Simulation summary

crystal; symmetry; case; theory; remark; compression modulus [GPa]; measured
NiAuB; Pmn2_1, orthorhombic; -; SevenNet-l3i5 (machine-learned potential); doubtful: it relaxed to a cell whose proportions differ from the given one's by over 8%; 179; -
Hg3Cd2S3Se2; R3m, rhombohedral; -; MACE-MPA-0 (machine-learned potential); -; 45; -
boron arsenide; P6_3mc, hexagonal; on the lattice of BP; DFT (LDA); -; 271; unstrained BAs (cubic, F-43m): bulk modulus = 148 GPa
B1 zirconium nitride; -; -; LAK; -; 249; bulk modulus = 248 GPa
NbSiC2; R3m, rhombohedral; -; PET-OMat-S (machine-learned potential); -; 184; -
indium monotelluride; P6_3/mmc, hexagonal; on the lattice of InSe; PBE+D3(BJ); -; 58; InTe (I4/mcm): bulk modulus = 28.7 GPa (high-pressure diffraction)
Sn2Si4C5Ge; Pm, monoclinic; -; PET-OMat-S (machine-learned potential); -; 140; -
Hf3ZrS5Se3; Cm; -; PET-OMat-S+D3(BJ) (machine-learned potential); -; 39; -
NbWC2; P4/mmm, tetragonal; -; PET-OMat-S (machine-learned potential); -; 315; -
AlGa2InO6; Cm, monoclinic; -; MACE-MPA-0 (machine-learned potential); -; 142; -
ordered Si0.5Sn0.5; P-3m1, trigonal; -; GFN1-xTB (tight binding); -; 56; -
Pt7Li; Fm-3m, cubic; -; PET-OMAD-S (machine-learned potential); -; 229; -
VNbO4; I41md; -; PET-OMat-S (machine-learned potential); -; 194; -
B2 AgMg; -; -; AM05; -; 71; bulk modulus = 64.8 GPa (beta', single crystal, 350 K, from single-crystal elastic constants)
MoThB4; Cmmm, orthorhombic; -; SevenNet-0 (machine-learned potential); -; 198; -
WRb2Br6; Fm-3m, cubic; -; PET-OMat-S (machine-learned potential); -; 9; -
CoVSi; F-43m, cubic; -; SevenNet-l3i5 (machine-learned potential); -; 222; -
InZn2N; Cmcm, orthorhombic; -; PET-MAD-S 1.6 (machine-learned potential); -; 74; -
CrTaN2; Pmm2, orthorhombic; -; MACE-MPA-0 (machine-learned potential); -; 275; -
Ge3SSeTe; P3m1, trigonal; -; DFT (LDA); -; 52; -
B2 RuTi; Pm-3m; -; DFT-PBE; -; 215; -
TiWO4; Cmmm, orthorhombic; -; MACE-MPA-0 (machine-learned potential); doubtful: it relaxed to a cell whose proportions differ from the given one's by over 8%; 190; -
Hg5S4Se; I-4m2; -; Stillinger-Weber (force field); -; 65; -
cubic niobium carbide; -; -; DFT-PBE; -; 302; bulk modulus = 300 GPa (ultrasonic)
gallium phosphide; P6_3mc, hexagonal; on the lattice of InP; GFN1-xTB (tight binding); -; 29; unstrained GaP (F-43m): bulk modulus = 88.7 GPa
HfZr2Ta2N5; R-3m; -; PET-MAD-S 1.6 (machine-learned potential); -; 241; -
CrTaO4; Pmn21; -; PET-OMat-S (machine-learned potential); -; 93; CrTaO4 (alloy, P42/mnm): bulk modulus = 181 GPa
YCaPS; P4/mmm, tetragonal; -; SevenNet-0 (machine-learned potential); -; 73; -
hcp iridium; P6_3/mmc, hexagonal; -; MEAM (force field); -; 371; Ir (phase not stated): bulk modulus = 355 GPa (measurement temperature between 1 and 300 K)
4H-silicon carbide; -; started as P63mc (form 1); rev-vdW-DF2; -; 215; bulk modulus = 220 GPa (4H, 300 K, adiabatic, from measured elastic constants)
Al4IrPd; P4/mmm, tetragonal; -; PET-OMat-S (machine-learned potential); -; 120; -
Li3PS2Se2; P-42m, tetragonal; Cmm2 order with 57% unlike pairs; DFT-PBE; -; 30; -